First-principles data

Task: estimate the r2SCAN+D3(BJ) result for NaBeSb (space group P63/mmc).
Answer: cell volume per atom 22.4 Å³ per atom
Measurements on it find a volume of 23.10 Å³/atom (diffraction).

Q: What does PET-OMat-S (machine-learned potential) give for Mg4PtAgGe2 (space group P-6m2)?
A: The incompressibility is 69 GPa.

Task: estimate the optPBE-vdW result for Mg3Al2Se6 (space group R3).
Answer: enthalpy of formation -1.13 eV per atom

Task: estimate the r²SCAN result for Fe2Pd3Zn (space group P4/mmm).
Answer: enthalpy of formation -0.27 eV per atom

Task: estimate the PBEsol result for Ta2IrAl3 (space group P63/mmc).
Answer: ρ(300 K) 48.9 μΩ·cm

Q: What does vdW-DF-cx give for YMn2Ga2C (space group P4/mmm)?
A: The cell volume per atom is 13.8 Å³ per atom.

Task: estimate the PBEsol+DMFT result for β-MoSi2 (space group P6222).
Answer: largest paramagnetic-state d-shell local moment at long times 0.062 μB and largest instantaneous d-shell magnetic moment 1.677 μB

Q: What does r²SCAN give for PbScO2F (space group P21/m)?
A: The θ_D from the mean sound velocity is 262.0 K.

Task: estimate the N12-SX result for RuPt3 (space group P4/mmm).
Answer: electronic DOS in a window of about ±0.2 eV centered on the Fermi energy 0.716 states/eV per atom

Task: estimate the HSE06 result for YSc2AlN4 (space group R-3m) (pressure: 3 GPa).
Answer: computed E_gap 1.11 eV

Task: estimate the AM05 result for HfZr2 (space group P6/mmm).
Answer: cell volume per atom 21.8 Å³ per atom

Q: What does r²SCAN give for Ga2BN2Sb (space group Cm)?
A: The lowest zone-center optical phonon frequency (negative if imaginary) is 12.45 1/cm.

Q: What does r2SCAN+D3(BJ) give for NbSe2Cl2 (space group C2/m) (remark: without LO-TO splitting)?
A: The highest-frequency Γ mode without LO–TO splitting is 354 1/cm.

Task: estimate the HSE06 result for Ge5Si3 (space group R3m) (uniaxial strain ∥ [11-20]: +1.2%).
Answer: mean lateral strain ε_lat -0.224 %

Task: estimate the MACE-MPA-0 (machine-learned potential) result for NiAg3 (space group Pmmm) (remark: doubtful: it relaxed to a cell whose proportions differ from the given one's by over 8%).
Answer: shear modulus (VRH average) 31.10 GPa, aggregate Young's modulus Y (VRH) 84.36 GPa, Hill-averaged Poisson ratio 0.356, longitudinal wave speed c_L in a polycrystal 3.777 km/s, transverse wave speed c_T in a polycrystalline solid 1.785 km/s and θ_D from the mean sound velocity 236.1 K

Task: estimate the HSE06 result for SrMgMnPt2 (space group I-4m2) (remark: not the ground state).
Answer: C13 65.96 GPa, C33 130.9 GPa, C44 33.54 GPa, largest local magnetic moment (spin contribution) 4.465 μB, Hill-averaged Poisson ratio 0.323 and longitudinal wave speed c_L in a polycrystal 3.711 km/s

Q: What does HSE06 give for Cu6TaVS8 (space group P-4m2)?
A: The enthalpy of formation is -0.73 eV per atom.

Task: estimate the BEEF-vdW result for ZrAgGa (space group C2/m).
Answer: cell volume per atom 19.1 Å³ per atom

Task: estimate the PET-MAD-S 1.6 (machine-learned potential) result for Cu3Au-type NbIr3 (uniaxial strain ∥ [110]: +1%) (remark: without LO-TO splitting).
Answer: highest-frequency Γ mode without LO–TO splitting 173 1/cm

Task: estimate the r2SCAN+D3(BJ) result for Sn2TiTe6 (space group P-3m1) (remark: without LO-TO splitting).
Answer: highest-frequency Γ mode without LO–TO splitting 233 1/cm

Q: What does HSE06 give for Pb3S2Se (space group I4/mmm) (pressure: 4 GPa)?
A: The computed E_gap is 0.54 eV.

Task: estimate the N12 result for Na2AgAuTe2 (space group P-6m2).
Answer: electronic DOS in a window of about ±0.2 eV centered on the Fermi energy 0.029 states/eV per atom, shear modulus (VRH average) 11.60 GPa, aggregate Young's modulus Y (VRH) 31.02 GPa, C11 89.19 GPa, C12 60.16 GPa and C13 11.44 GPa

Task: estimate the PBEsol result for Ga2S2Te (space group Cc) (-3% uniaxial strain along [100]).
Answer: strain energy E_s 4.160 meV atom⁻¹ and uniaxial stress σ (positive in tension) -1.819 GPa

Q: What does OFR2 give for Y4Al2O (space group I4/mmm) (remark: doubtful: it includes the strain energy of another functional's geometry)?
A: The enthalpy of formation is -1.10 eV per atom.

Task: estimate the PBEsol result for CaAg2SiS3Se (space group P1).
Answer: shear modulus (VRH average) 12.52 GPa, aggregate Young's modulus Y (VRH) 34.47 GPa, Hill-averaged Poisson ratio 0.376, longitudinal wave speed c_L in a polycrystal 3.743 km/s and transverse wave speed c_T in a polycrystalline solid 1.668 km/s

Task: estimate the r2SCAN+D4 result for carbon (space group Fd-3m) (ε = +2.4% along [111], all other strain components zero).
Answer: computed E_gap 4.29 eV
When unstrained C (diamond, Fd-3m) is measured, the band gap is 5.33 eV (indirect).

Task: estimate the PET-MAD-S 1.6 (machine-learned potential) result for Ga2BP3 (space group Imm2) (remark: without LO-TO splitting).
Answer: highest-frequency Γ mode without LO–TO splitting 673 1/cm

Task: estimate the HSE06 result for Zn2Cd2OTe3 (space group C2).
Answer: density ρ 5.981 g/cm3, nearest-neighbor distance averaged over all atoms 2.319 Å, unit-cell edge length a 12.87 Å, unit cell dimension b 6.028 Å, c-axis length 6.012 Å and interaxial angle β in the conventional cell 116.1 deg

Task: estimate the evGW@r2SCAN result for KAsTe2 (space group R3m).
Answer: computed E_gap 1.45 eV

Task: estimate the HSE06 result for ZnInGa3 (space group Cm).
Answer: incompressibility 52 GPa

Q: What does AM05 give for lanthanum hafnium oxide (space group C2/m)?
A: The computed minimum direct band gap is 4.461 eV.

Q: What does r2SCAN+SOC give for Hf4PtPd (space group P4/mmm) (+2.4% uniaxial strain along [001])?
A: The electronic DOS in a window of about ±0.2 eV centered on the Fermi energy is 0.571 states/eV per atom and the uniaxial stress σ (positive in tension) is 1.846 GPa.